Simulation summary

Calculations on CoF<sub>6</sub>MgTl<sub>2</sub> (Fm-3m) with HSE06 yield a theoretical minimum direct band gap of 5.00 eV and a theoretical energy gap including spin-orbit interaction of 4.99 eV.
Calculations on LaCeO2I2 (P4mm) with r2SCAN+rVV10 yield a theoretical minimum direct band gap of 0.67 eV and a theoretical energy gap including spin-orbit interaction of 0.65 eV.
Calculations on CaSmCuO3Cl (P4/nmm) with HSE06 (remark: 4f levels left out) yield a theoretical minimum direct band gap of 3.58 eV.
With HSE06, we obtain for Se<sub>4</sub>SiSmTl (P2<sub>1</sub>/m) (remark: 4f levels left out) a theoretical minimum direct band gap of 2.57 eV, a theoretical energy gap including spin-orbit interaction of 2.44 eV and a theoretical lowest direct bandgap including spin-orbit interaction of 2.45 eV.
With HSE06, we obtain for MoNa<sub>2</sub>O<sub>4</sub>Sc (P2/m) a theoretical minimum direct band gap of 3.36 eV.
With GW (G0W0@r2SCAN), we obtain for SSeSi (Ima2) a theoretical minimum direct band gap of 4.37 eV, a Z factor at the valence band edge of 0.78, a renormalisation factor Z at the conduction-band minimum of 0.81, a theoretical energy gap including spin-orbit interaction of 4.17 eV and a theoretical lowest direct bandgap including spin-orbit interaction of 4.37 eV.
Calculations on tetragonal MoO<sub>6</sub>Pr<sub>2</sub> (I4<sub>1</sub>/acd) with HSE06 (remark: 4f levels left out) yield a theoretical minimum direct band gap of 4.02 eV.
Calculations on MoS2 (P-6m2) with r2SCAN+rVV10 yield a theoretical minimum direct band gap of 1.79 eV.
Calculations on CuScSnTe3 (Cmcm) with HSE06 yield a theoretical minimum direct band gap of 1.16 eV, a theoretical energy gap including spin-orbit interaction of 0.38 eV and a theoretical lowest direct bandgap including spin-orbit interaction of 0.98 eV.
With HSE06, we obtain for OsTe<sub>2</sub> (osmium ditelluride) (Pa-3) a theoretical minimum direct band gap of 0.55 eV, a theoretical energy gap including spin-orbit interaction of 0.33 eV and a theoretical lowest direct bandgap including spin-orbit interaction of 0.33 eV.
With HSE06, we obtain for enargite-type copper thiophosphate a theoretical minimum direct band gap of 2.35 eV and a theoretical energy gap including spin-orbit interaction of 2.23 eV.
With r2SCAN, we obtain for TiAs<sub>2</sub>O<sub>7</sub> (titanium pyroarsenate) (P2<sub>1</sub>/c) a theoretical minimum direct band gap of 3.47 eV.
Calculations on B<sub>2</sub>O<sub>6</sub>PbZn<sub>2</sub> (Pccn) with HSE06 yield a theoretical minimum direct band gap of 5.11 eV, a theoretical energy gap including spin-orbit interaction of 4.88 eV and a theoretical lowest direct bandgap including spin-orbit interaction of 4.92 eV.
With r2SCAN+U, we obtain for BaCa2CoF8 (P2/m) a theoretical minimum direct band gap of 4.50 eV.
Calculations on NaO<sub>5</sub>SnV (C2/c) with HSE06 yield a theoretical minimum direct band gap of 3.82 eV, a theoretical energy gap including spin-orbit interaction of 3.83 eV and a theoretical lowest direct bandgap including spin-orbit interaction of 3.83 eV.
Calculations on Ag3MnPd3O8 (C2/m) with HSE06 yield a theoretical minimum direct band gap of 1.66 eV.
With r2SCAN, we obtain for B<sub>3</sub>Na<sub>2</sub>O<sub>8</sub>Sb (P2<sub>1</sub>/c) a theoretical minimum direct band gap of 4.66 eV and a theoretical energy gap including spin-orbit interaction of 4.66 eV.
Calculations on K<sub>2</sub>Ni<sub>3</sub>Se<sub>4</sub> (Fddd) with HSE06 yield a theoretical minimum direct band gap of 1.89 eV and a theoretical energy gap including spin-orbit interaction of 1.67 eV.
With HSE06, we obtain for ternary skutterudite Rh2Ge3Se3 (R-3) a theoretical minimum direct band gap of 0.99 eV and a theoretical energy gap including spin-orbit interaction of 0.96 eV.
With HSE06, we obtain for Cl<sub>8</sub>InNa<sub>2</sub>Np (P-1) a theoretical minimum direct band gap of 2.43 eV.
With GW (G0W0@HSE06), we obtain for Zn2Sn2SbAs3 (C2) a theoretical minimum direct band gap of 0.62 eV, a Z factor at the valence band edge of 0.76, a renormalisation factor Z at the conduction-band minimum of 0.77, a theoretical energy gap including spin-orbit interaction of 0.52 eV and a theoretical lowest direct bandgap including spin-orbit interaction of 0.52 eV.
Calculations on C<sub>6</sub>H<sub>14</sub>Cl<sub>2</sub>N<sub>2</sub>O<sub>2</sub>Zn (P-1) with HSE06 yield a theoretical minimum direct band gap of 5.90 eV and a theoretical energy gap including spin-orbit interaction of 5.85 eV.
Calculations on BNiO<sub>4</sub>Sc (Pmc2<sub>1</sub>) with HSE06 yield a theoretical minimum direct band gap of 4.63 eV.
With HSE06, we obtain for K<sub>2</sub>NpO<sub>5</sub>Tl (Immm) a theoretical minimum direct band gap of 2.85 eV, a theoretical energy gap including spin-orbit interaction of 2.28 eV and a theoretical lowest direct bandgap including spin-orbit interaction of 2.53 eV.
With HSE06, we obtain for BO<sub>4</sub>V (P-1) a theoretical minimum direct band gap of 4.23 eV and a theoretical energy gap including spin-orbit interaction of 4.18 eV.
Measurements on ZnMoO4 (P-1) find an optical gap of 3.96 eV (roughly, as the cut-off of a 2 mm thickness, at an unstated temperature, by optical transmission, on a single crystal). Calculations on ZnMoO4 (P-1) with HSE06 yield a theoretical minimum direct band gap of 5.17 eV and a theoretical energy gap including spin-orbit interaction of 5.10 eV.
Calculations on Cd<sub>5</sub>H<sub>2</sub>O<sub>6</sub> (P-3m1) with HSE06 yield a theoretical minimum direct band gap of 1.38 eV and a theoretical energy gap including spin-orbit interaction of 1.36 eV.
With HSE06, we obtain for F<sub>6</sub>Hg<sub>3</sub>O<sub>2</sub>V (C2/m) a theoretical minimum direct band gap of 2.65 eV and a theoretical energy gap including spin-orbit interaction of 2.53 eV.
Calculations on Ag3PtRh3O8 (C2/m) with HSE06 yield a theoretical minimum direct band gap of 2.26 eV, a theoretical energy gap including spin-orbit interaction of 2.15 eV and a theoretical lowest direct bandgap including spin-orbit interaction of 2.30 eV.
Calculations on 2H-lanthanum dibromide with HSE06 yield a theoretical minimum direct band gap of 1.66 eV.
With HSE06, we obtain for Ag<sub>2</sub>BaS<sub>4</sub>V (I222) a theoretical minimum direct band gap of 0.42 eV.
Calculations on CoF<sub>6</sub>LiTl<sub>2</sub> (Immm) with HSE06 yield a theoretical minimum direct band gap of 2.07 eV and a theoretical energy gap including spin-orbit interaction of 1.96 eV.